- MoNbS4 (space group P-6m2, no. 187), +0.5% uniaxial strain along [11-20]: PBE+D3(BJ) computed electronic band gap 0.0 eV
- Ge5Se2Te3 (space group R-3m, no. 166), at 1.5 GPa: DFT-LDA (remark: doubtful: the gap is so narrow that the bands may be crossed or inverted) computed electronic band gap 0.1 eV
- GeHfO8SnZr (space group Pm, no. 6), -1% uniaxial strain along [001]: HSE06@PBE computed electronic band gap 3.9 eV
- AgCoMnSn (space group F-43m, no. 216), +1.6% uniaxial strain along [111], other dimensions held: WC computed electronic band gap 0.0 eV
- Cu2GaO4Sc (space group P312, no. 149): HSE06 hybrid DFT computed electronic band gap 3.0 eV
- BaLaTi2O6 (space group Fm-3m), +1.12% shear strain between [001] and [110]: DFT-LDA computed electronic band gap 0.0 eV
- BaO6PbZr2 (space group Pmm2, no. 25), -1.5% biaxial strain in the (001) plane: rSCAN computed electronic band gap 4.1 eV
- O5Ta2 (space group Pmmn, no. 59): HSE06@PBE computed electronic band gap 4.1 eV [experiment: O5Ta2 (phase not stated): band gap = 3.9 eV]
- Hg3S2Se (space group Cc): HSE06 hybrid DFT computed electronic band gap 0.2 eV
- BiLiTe2 (space group R-3m, no. 166): PW91 computed electronic band gap 1.1 eV
- Ge5Si (space group P-3m1, no. 164), -3% biaxial strain in the (0001) plane, other dimensions held: r²SCANh computed electronic band gap 0.7 eV
- InAlSe3 (space group R-3c): optB86b-vdW computed electronic band gap 0.0 eV
- MgZnO2 (space group P3m1), +1.5% biaxial strain in the (0001) plane, other dimensions held: GW (G0W0 from PBE) computed electronic band gap 3.6 eV [experiment: Mg0.5Zn0.5O (alloy): band gap = 4.5 eV (film)]
- LaNaO6Ti2 (space group Fm-3m, no. 225), at 1.5 GPa: revTPSS computed electronic band gap 1.9 eV
- Ge3O8Si (space group R-3, no. 148), +2.4% biaxial strain in the (0001) plane, other dimensions held: r²SCAN+D3(BJ) computed electronic band gap 1.6 eV
- S2Zr, atomically thin sheet, -0.75% uniaxial strain along a shortest lattice vector: PBE0@PBE computed electronic band gap 2.8 eV
- HgSe4Zn3 (space group Pm, no. 6), -1.5% biaxial strain in the (010) plane: HSE06@PBE computed electronic band gap 1.6 eV
- GeSnTe2 (space group Pmn21, no. 31), -1.5% biaxial strain in the (010) plane: DFT (PBE) computed electronic band gap 0.0 eV
- Ba2O6TiZr (space group Pmm2, no. 25), +1.5% uniaxial strain along [001]: LAK computed electronic band gap 3.0 eV [experiment: unstrained Ba2O6TiZr (alloy, Pm-3m): band gap = 3.3 eV (diffuse reflectance)]
- C2SiTi (space group R3m, no. 160), +2% biaxial strain in the (0001) plane: HSEsol computed electronic band gap 2.1 eV
- BaHf2O6Sr (space group P4/mmm, no. 123): DFT (PBEsol) computed electronic band gap 3.5 eV
- AgAs2CuS2 (space group Pmn21, no. 31): PBE+D3 computed electronic band gap 0.0 eV
- GeSn4C (space group Cm): MS2 computed electronic band gap 0.0 eV
- Ag2SnSi (space group Pmn21), on the lattice of Pt2SnSi: DFT (PBEsol) computed electronic band gap 0.0 eV
- Al2C2Hf3Pb3 (space group P-4m2, no. 115): DFT (PBE) computed electronic band gap 0.0 eV
- Ge5SiSn2 (space group P3m1, no. 156), -2.4% biaxial strain in the (0001) plane, other dimensions held: PBE0 computed electronic band gap 0.0 eV
- AlGaIn2S6 (space group P-6m2, no. 187): LDA (VWN) computed electronic band gap 0.2 eV
- C2Si2SnV (space group P3m1, no. 156): DFT (PBE) computed electronic band gap 0.0 eV
- CuGeAl2Se5 (space group P3m1): rev-vdW-DF2 computed electronic band gap 0.0 eV
- GaInO4Zn (space group R3m, no. 160), +1.5% biaxial strain in the (0001) plane: r2SCAN meta-GGA computed electronic band gap 1.6 eV [experiment: unstrained GaInO4Zn (R-3m): band gap = 3.5 eV (single crystal)]
- 1T-HfSe2 (space group P-3m1, no. 164): GW (G0W0 from PBE) computed electronic band gap 0.9 eV [experiment: band gap = 1.13 eV (1T octahedral layered)]
- Cs2PdI6 (space group I4/mmm), +1% biaxial strain in the (001) plane: WC computed electronic band gap 0.2 eV